First-principles data

DFT-r2SCAN predicts that S1 Sn1 Ti2 in R3m has a ⟨V_Bader⟩(Ti) of 11.3 Å3, a ⟨V_Bader⟩(Sn) of 28.0 Å3 and a ⟨V_Bader⟩(S) of 20.0 Å3.

r2SCAN shifted to the HSE06 gap predicts that O1 Pa1 S2 Tl1 in P4/mmm has a long-wavelength refractive index of 2.65, a high-frequency relative permittivity of 7.04, an index of refraction at 589 nm of 3.02, a static electronic birefringence of 0.328, a Δn at 589 nm of 0.597 and a photon energy at which the direct absorption coefficient reaches 1 μm⁻¹ of 2.35 eV.

DFT-r2SCAN predicts that Fe1 Ru1 in P4/mmm has an average Bader charge of Fe of 0.54 e and an average Bader charge of Ru of -0.54 e.

r2SCAN+rVV10 gives Sr8Bi5S in I-4 a Fermi-level DOS projected onto Sr 4d orbitals (per eV per Sr atom) of 0.23, a Fermi-level DOS projected onto Bi 6s orbitals (per eV per Bi atom) of 0.004, a Fermi-level DOS projected onto Bi 6p orbitals (per eV per Bi atom) of 1.00 and a Fermi-level DOS projected onto S 3p orbitals (per eV per S atom) of 0.048.

r2SCAN+rVV10 predicts that Cs2 Ga6 Ge3 Te14 in P-3m1 has a valence-band hole effective mass within the ab plane of 0.77 m0 and a hole effective mass along the c axis of 2.5 m0.

DFT-r2SCAN predicts that Bi1 La1 O6 Ra2 in R-3 has a main component Vzz of the EFG tensor at Bi of 0.43 ×10²¹ V/m², a Bi quadrupolar asymmetry parameter ηQ of 0.00, a size of the Bi NMR quadrupolar coupling CQ of 4.36 MHz, a highest nuclear quadrupole resonance frequency of bismuth of 0.727 MHz, a main component Vzz of the EFG tensor at O of 7.64 ×10²¹ V/m² and an O quadrupolar asymmetry parameter ηQ of 0.09.

DFT-r2SCAN predicts that Ag6 In5 La3 in Immm has a shortest Ag–In distance of 2.78 Å and a shortest La–Ag distance of 3.31 Å.

DFT-r2SCAN predicts that Al1 Co1 Ni1 Zr1 in F-43m has a density of electronic states at εF of 0.18 per eV per atom.

DFT-r2SCAN gives Ir2 Pt1 Zr1 in P4/mmm a bulk modulus B0 of 276 GPa.

DFT-r2SCAN predicts that Ge1 Si2 Ti5 in I4/mcm has a ΔHf of -0.75 eV per atom.

DFT-r2SCAN predicts that Br1 Gd3 S8 Si2 in C2/c has a volume of 22.5 A^3/atom. Experimentally, it has a volume of 22.13 Å³/atom (diffraction).

DFT-r2SCAN gives B1 Fe2 Mo1 in Cmcm an average Bader charge of Mo of 0.63 e, an average Bader charge of Fe of 0.12 e and an average Bader charge of B of -0.88 e.